r²SCANh run on delta-molybdenum mononitride (P63mc) finished: calculated band gap = 0.00 eV [measured: band gap 0 eV (a metal, no gap)]
LAK run on Cs2AgVS4 (Fddd), on the r2SCAN+rVV10 structure finished: calculated band gap = 1.72 eV